DFT results

compound & symmetry & system & functional & remark & result & experiment \\
\hline
Cu3Au-type Pt$_{3}$Zn & - & - & r2SCAN+rVV10 & - & mean density of states in a window of roughly ±0.2 eV centred on E$_{F}$ 0.810 states/eV per atom; ⟨v$_{F}$⟩ 4.727 10⁵ m/s & - \\
Co3 N1 Pb1 & Pm-3m, cubic & - & revPBE & - & mean density of states in a window of roughly ±0.2 eV centred on E$_{F}$ 0.674 states/eV per atom; DOS spin polarization near E$_{F}$ -32.87 %; largest local magnetic moment (spin contribution) 1.206 μ_B & - \\
Ti$_{2}$NbCN$_{2}$ & #156 & - & DFT (PBE) & - & mean density of states in a window of roughly ±0.2 eV centred on E$_{F}$ 0.397 states/eV per atom; orientationally averaged unscreened plasma frequency 6.088 eV; in-plane Drude plasma frequency 6.130 eV; Drude plasma energy ħω_p along the c axis 6.001 eV; directionally averaged resistivity–mean free path product 8.645 10⁻¹⁶ Ω m²; ρ$_{0λ}$ within the basal plane 8.498 10⁻¹⁶ Ω m² & - \\
SiC & #25 & +2.4% biaxial strain parallel to (010), zero out-of-plane strain & DFT (r2SCAN) & - & mean density of states in a window of roughly ±0.2 eV centred on E$_{F}$ 0.139 states/eV per atom; average in-plane stress (σ$_{xx}$ + σ$_{yy}$)/2 (tensile > 0) 8.992 GPa & - \\
SnSi$_{3}$Ge$_{4}$ & #8 & under biaxial strain of +0.75% in the (100) plane & DFT (PBEsol) & - & mean density of states in a window of roughly ±0.2 eV centred on E$_{F}$ 0.054 states/eV per atom; strain energy E$_{s}$ 1.209 meV/atom; average in-plane stress (σ$_{xx}$ + σ$_{yy}$)/2 (tensile > 0) 1.183 GPa & - \\
MnFeNi$_{2}$ & #47 & - & DFT (PBE) & - & mean density of states in a window of roughly ±0.2 eV centred on E$_{F}$ 0.860 states/eV per atom; DOS spin polarization near E$_{F}$ -49.68 %; largest local magnetic moment (spin contribution) 3.332 μ_B & - \\
Sn3SiGe2 & Imm2 & -1% biaxial strain in the (001) plane & DFT-LDA & doubtful & mean density of states in a window of roughly ±0.2 eV centred on E$_{F}$ 0.054 states/eV per atom & - \\
SnPtSe4 & P-3m1 & +1.5% biaxial strain in the (0001) plane & rVV10 & - & mean density of states in a window of roughly ±0.2 eV centred on E$_{F}$ 0.218 states/eV per atom; strain energy E$_{s}$ 3.701 meV/atom; average in-plane stress (σ$_{xx}$ + σ$_{yy}$)/2 (tensile > 0) 1.611 GPa & - \\
ε-TiH2 & I4/mmm & - & DFT-LDA & - & mean density of states in a window of roughly ±0.2 eV centred on E$_{F}$ 0.404 states/eV per atom; ⟨v$_{F}$⟩ 2.395 10⁵ m/s & - \\
Ti$_{3}$InN$_{4}$ & #221 & - & DFT (PBEsol) & - & mean density of states in a window of roughly ±0.2 eV centred on E$_{F}$ 0.460 states/eV per atom & - \\
Ta$_{2}$Nb$_{4}$C$_{3}$ & #8 & - & TPSS & - & mean density of states in a window of roughly ±0.2 eV centred on E$_{F}$ 0.293 states/eV per atom & - \\
La2Mn3AuSi4 & P-4m2 & +1.5% biaxial strain in the (001) plane, other dimensions held & DFT-LDA & doubtful & mean density of states in a window of roughly ±0.2 eV centred on E$_{F}$ 0.848 states/eV per atom; largest local magnetic moment (spin contribution) 2.706 μ_B; strain energy E$_{s}$ 5.750 meV/atom & - \\
InBSb$_{2}$ & #160 & - & LDA (VWN) & - & mean density of states in a window of roughly ±0.2 eV centred on E$_{F}$ 0.211 states/eV per atom; ⟨v$_{F}$⟩ 4.624 10⁵ m/s & - \\
GeBiAsTe4 & I-4m2 & - & revTPSS & doubtful & mean density of states in a window of roughly ±0.2 eV centred on E$_{F}$ 0.288 states/eV per atom & - \\
Mn$_{3}$Ru$_{3}$In$_{2}$C$_{2}$ & #99 & - & DFT (PBE) & - & mean density of states in a window of roughly ±0.2 eV centred on E$_{F}$ 0.571 states/eV per atom; DOS spin polarization near E$_{F}$ -26.60 %; largest local magnetic moment (spin contribution) 2.845 μ_B & - \\
VMoN$_{2}$ & #25 & - & DFT (PBEsol) & - & mean density of states in a window of roughly ±0.2 eV centred on E$_{F}$ 0.471 states/eV per atom; ⟨v$_{F}$⟩ 3.914 10⁵ m/s & - \\
InGaNSb & #160 & - & DFT (PBE) & - & mean density of states in a window of roughly ±0.2 eV centred on E$_{F}$ 0.205 states/eV per atom & - \\
NbMoO$_{5}$ & #107 & - & WC & - & mean density of states in a window of roughly ±0.2 eV centred on E$_{F}$ 0.282 states/eV per atom & - \\
LuAl$_{5}$ & #191 & - & DFT (r2SCAN) & - & mean density of states in a window of roughly ±0.2 eV centred on E$_{F}$ 0.514 states/eV per atom & - \\
SrCdSn$_{2}$ & #38 & lattice parameters set to CaCdSn$_{2}$ values & LAK & - & mean density of states in a window of roughly ±0.2 eV centred on E$_{F}$ 0.351 states/eV per atom; ⟨v$_{F}$⟩ 6.990 10⁵ m/s & - \\
CdSnS$_{2}$ & #99 & - & rev-vdW-DF2 & doubtful & mean density of states in a window of roughly ±0.2 eV centred on E$_{F}$ 0.132 states/eV per atom & - \\
HfZrTiN3 & Imm2 & -1.6% uniaxial strain along [100] & DFT (r2SCAN) & - & mean density of states in a window of roughly ±0.2 eV centred on E$_{F}$ 0.386 states/eV per atom; strain energy E$_{s}$ 3.565 meV/atom; σ (uniaxial, tension positive) -6.479 GPa & - \\
FeTi$_{2}$S$_{4}$ & #12 & - & SCAN & - & mean density of states in a window of roughly ±0.2 eV centred on E$_{F}$ 0.498 states/eV per atom & - \\
Rh & #225 & - & optB88-vdW & - & mean density of states in a window of roughly ±0.2 eV centred on E$_{F}$ 1.393 states/eV per atom; ⟨v$_{F}$⟩ 5.815 10⁵ m/s; VRH shear modulus G 145.8 GPa; modulus of elasticity (Hill average) 366.7 GPa; C11 398.4 GPa; C12 178.0 GPa & shear modulus = 153 GPa, Young's modulus = 379 GPa (fcc), C11 = 413 GPa (single crystal), C12 = 193.5 GPa (single crystal, 300 K) \\
TiNbSi$_{2}$ & #71 & uniaxial strain ∥ [010]: -1.2% & DFT (PBEsol) & - & mean density of states in a window of roughly ±0.2 eV centred on E$_{F}$ 0.513 states/eV per atom; ⟨v$_{F}$⟩ 5.164 10⁵ m/s; strain energy E$_{s}$ 1.195 meV/atom; σ (uniaxial, tension positive) -1.834 GPa & - \\
GaBNAs & #156 & - & rev-vdW-DF2 & - & mean density of states in a window of roughly ±0.2 eV centred on E$_{F}$ 0.219 states/eV per atom & - \\
TiMoS$_{4}$ & #6 & - & DFT-LDA & - & mean density of states in a window of roughly ±0.2 eV centred on E$_{F}$ 0.581 states/eV per atom & - \\
BiSi3 & Im-3m & +1% biaxial strain in the (001) plane & DFT (PBEsol) & - & mean density of states in a window of roughly ±0.2 eV centred on E$_{F}$ 0.549 states/eV per atom; strain energy E$_{s}$ 2.463 meV/atom; average in-plane stress (σ$_{xx}$ + σ$_{yy}$)/2 (tensile > 0) 2.028 GPa & - \\
FeCo$_{2}$NiB$_{2}$ & #8 & - & DFT (PBEsol) & - & mean density of states in a window of roughly ±0.2 eV centred on E$_{F}$ 1.085 states/eV per atom; DOS spin polarization near E$_{F}$ -48.78 %; largest local magnetic moment (spin contribution) 2.041 μ_B & - \\
Cu$_{2}$In$_{3}$ & #12 & under 7.5 GPa & DFT-LDA & - & mean density of states in a window of roughly ±0.2 eV centred on E$_{F}$ 0.326 states/eV per atom & - \\
BaAl4 & I4/mmm & +4.5% biaxial strain in the (001) plane, other dimensions held & DFT (PBEsol) & - & mean density of states in a window of roughly ±0.2 eV centred on E$_{F}$ 0.330 states/eV per atom; strain energy E$_{s}$ 30.98 meV/atom; average in-plane stress (σ$_{xx}$ + σ$_{yy}$)/2 (tensile > 0) 4.288 GPa & - \\
Ru2Co3Cu5 & P-6m2 & -1% biaxial strain in the (10-10) plane & DFT (PBE) & - & mean density of states in a window of roughly ±0.2 eV centred on E$_{F}$ 0.825 states/eV per atom; DOS spin polarization near E$_{F}$ -14.68 %; largest local magnetic moment (spin contribution) 1.394 μ_B; strain energy E$_{s}$ 2.813 meV/atom; average in-plane stress (σ$_{xx}$ + σ$_{yy}$)/2 (tensile > 0) -3.190 GPa & - \\